{"formula": "InI", "case": "sheet, -0.5% uniaxial strain in its plane, at right angles to a shortest lattice vector", "xc": "GLLB-SC", "remark": "doubtful", "CBM effective mass [mₑ]": 0.25}
{"formula": "VGe2Sb", "sg": "R3m", "xc": "r²SCAN", "lattice parameter along the a axis [angstrom]": 3.693, "length of lattice vector c [angstrom]": 20.28, "density [g cm⁻³]": 6.613, "mean NN distance [angstrom]": 2.587}
{"formula": "orthorhombic zinc tin nitride", "sg": "Pna21, No. 33", "xc": "SevenNet-l3i5 (machine-learned potential)", "formation enthalpy [eV atom⁻¹]": 0.00}
{"formula": "Al4S3Se3", "sg": "P2/m, No. 10", "xc": "LDA (VWN)", "calculated E_gap [eV]": 0.47}
{"formula": "SnZnSe2 (tin zinc selenide)", "sg": "P4mm, No. 99", "case": "P = 2 GPa", "xc": "PBE+D3(BJ)", "average DOS within approximately ±0.4 eV of the Fermi level [states/eV per atom]": 0.273}
{"formula": "InAlN2", "sg": "P-6m2", "lab value": "Al0.5In0.5N (alloy, wurtzite, P63mc): optical gap = 2.56 eV (film, sputtered on sapphire, degenerate n-type 10^20-10^21 cm-3, Burstein-Moss shifted)", "xc": "GGA-PBEsol", "calculated direct band gap [eV]": 1.304}
{"formula": "Ag2Pb intermetallic", "sg": "Fm-3m, No. 225", "case": "at the lattice parameters of Mg2Pb", "xc": "DFT-LDA", "average DOS within approximately ±0.2 eV of the Fermi level [states/eV per atom]": 0.423, "mean magnitude of the group velocity on the Fermi surface [10⁵ m/s]": 9.633}
{"formula": "SnGe5S6", "sg": "Pm, No. 6", "xc": "HSE06@PBE", "remark": "doubtful: the step to a band edge, which was taken from another method's bands, may not hold here", "calculated E_gap [eV]": 0.49}
{"formula": "Al3InN4 (aluminum indium nitride)", "sg": "P-43m, No. 215", "xc": "GGA-PBE", "average volume per atom [Å^3/atom]": 11.8}
{"formula": "K2La2SiC3O12", "sg": "Pm", "case": "+2.25% biaxial strain in the (001) plane, other dimensions held", "xc": "GGA-PBEsol", "mean NN distance [angstrom]": 1.609, "minimum first-shell coordination distance d_min of C [angstrom]": 1.272, "longest C bond length in the first coordination shell [angstrom]": 1.310}
{"formula": "YPdZnAl", "sg": "F-43m", "xc": "GGA-PBE", "bulk modulus [GPa]": 93}
{"formula": "hexagonal La2O3", "sg": "P-3m1", "case": "-1% biaxial strain in the (0001) plane", "lab value": "unstrained La2O3 (P-3m1): band gap = 6.0 eV", "xc": "PBE0@PBE", "remark": "doubtful: the step to a band edge, which was taken from another method's bands, may not hold here", "calculated E_gap [eV]": 6.54}
{"formula": "3R-tungsten diselenide", "lab value": "WSe2 (2H, P63/mmc): smallest direct gap = 1.78 eV (single crystal, 117 K, A exciton series limit, n = 2 to 5, thickness above 200 nm, exciton absorption series)", "xc": "GFN1-xTB (tight binding)", "remark": "doubtful: it relaxed to a cell whose proportions differ from the given one's by over 8%", "calculated direct band gap [eV]": 2.025}
{"formula": "B1 hafnium mononitride", "lab value": "volume = 11.53 Å³/atom (diffraction)", "xc": "MS2", "average volume per atom [Å^3/atom]": 11.5}
{"formula": "Ga3AlO6", "sg": "Cm", "case": "-1.5% biaxial strain in the (001) plane, other dimensions held", "lab value": "Al0.5Ga1.5O3 (alloy, monoclinic beta, C2/m): band gap = 5.15 eV (film, XPS energy loss onset)", "xc": "HSE06@PBE", "calculated direct band gap [eV]": 4.777}
{"formula": "BaSrZrTiO6", "sg": "Pmm2, No. 25", "case": "uniaxial strain ε = -1.5% along [001]", "xc": "vdW-DF-C09", "CBM effective mass [mₑ]": 0.58}
{"formula": "cubic double perovskite Sr2AlSbO6", "case": "uniaxial strain ε = +2.25% along [110]", "xc": "LAK", "average volume per atom [Å^3/atom]": 12.1}
{"formula": "carbon (C)", "sg": "Fd-3m, No. 227", "case": "biaxially strained by +2% in the (001) plane, cell otherwise fixed", "xc": "PBE+D3(BJ)", "lowest optical phonon frequency at Γ (imaginary shown as negative) [1/cm]": 1250}
{"formula": "Ru3PtTiSi5", "sg": "P4mm", "case": "on the lattice of Ru3PtNiSi5", "xc": "optB86b-vdW", "average DOS within approximately ±0.2 eV of the Fermi level [states/eV per atom]": 0.314}
{"formula": "bismuth(III) telluride (Bi2Te3)", "sg": "R-3m, No. 166", "case": "biaxially strained by +2% in the (0001) plane, cell otherwise fixed", "lab value": "unstrained Bi2Te3 (tellurobismuthite, R-3m): band gap = 0.15 eV", "xc": "PBE+D3(BJ)", "calculated E_gap [eV]": 0.21}
{"formula": "PtCdPb intermetallic", "sg": "Imma, No. 74", "xc": "DFT-LDA", "average DOS within approximately ±0.2 eV of the Fermi level [states/eV per atom]": 0.377}
{"formula": "Ga5P2As2Sb", "sg": "Cm, No. 8", "case": "(001) in-plane biaxial strain of +2%", "xc": "GGA-PBEsol", "direction-averaged hole mass mh (harmonic mean) [mₑ]": 0.087, "strain energy [meV/atom]": 6.983, "mean biaxial stress (tension positive) [GPa]": 2.517}
{"formula": "TiVCl6 (titanium vanadium chloride)", "sg": "P-31m, No. 162", "case": "uniaxial strain ∥ [0001]: +1.6%, transverse dimensions constant", "xc": "PBE+D3(BJ)", "average DOS within approximately ±0.2 eV of the Fermi level [states/eV per atom]": 0.621, "spin polarization ratio near the Fermi energy [%]": 66.06, "highest spin moment of any atom [μB]": 1.901, "tension-positive uniaxial stress [GPa]": 1.098}
{"formula": "Ag5AuIn2 intermetallic", "sg": "C222, No. 21", "case": "uniaxial strain ε = +1.6% along [010]", "xc": "DFT-LDA", "remark": "doubtful: the k-mesh, or the interpolation on it, may be too coarse", "average DOS within approximately ±0.2 eV of the Fermi level [states/eV per atom]": 0.283}